Simulation summary

Sr4H3F5 (space group P-43m)
functional: DFT-PBEsol
birefringence (n_e − n_o): 0.000

SrAc2S2H4 (space group I4/mmm)
functional: r2SCAN+D3(BJ)-ATM
computed E_g: 1.66 eV

Cu2ZnSnSeTe3 (space group Cm)
functional: DFT (r2SCAN)
lowest Γ-point phonon frequency excluding acoustic modes (imaginary reported as negative): 53.51 cm^-1

Ag2HfSe3 (space group Imm2)
functional: DFT-PBEsol
VRH shear modulus G: 8.26 GPa
Young's modulus E in the Hill approximation: 23.57 GPa
Poisson's ratio (Hill): 0.426
polycrystalline longitudinal sound velocity: 3.113 km s⁻¹
transverse sound velocity v_t of the polycrystalline aggregate: 1.117 km s⁻¹

OsGe (space group P213)
functional: PBEsol on HSE06 bands + SOC
hole mobility μ_h at 300 K (averaged over directions): 81.53 cm²/Vs

Ta2S5 (space group C2/c)
functional: DFT-PBEsol
remark: doubtful
electron effective mass: 0.25 m_e

SnGe3C2 (space group P3m1), biaxially strained by -0.8% in the (0001) plane
functional: DFT-PBEsol
computed E_g: 0.00 eV

CaNiPb (space group P4/nmm)
functional: WC
V/N: 22.3 Å³/atom

Mg2YZn3 (space group P4/mmm)
functional: PET-MAD-S 1.6 (machine-learned potential)
elastic constant C44: 43.90 GPa
Poisson's ratio (Hill): 0.279
polycrystalline longitudinal sound velocity: 4.423 km s⁻¹
transverse sound velocity v_t of the polycrystalline aggregate: 2.449 km s⁻¹
Θ_D (elastic): 303.7 K

Cd2HgZnTe4 (space group Cm)
functional: DFT (LDA)
remark: doubtful: the gap is so narrow that the bands may be crossed or inverted
computed E_g (direct): 0.064 eV

TiNi2Al3 (space group P4/mmm)
functional: HISS
computed E_g: 0.00 eV

Re (space group Pm-3n)
functional: DFT-PBEsol
V/N: 14.8 Å³/atom
lab value: Re (P63/mmc): volume 14.71 Å³/atom (diffraction)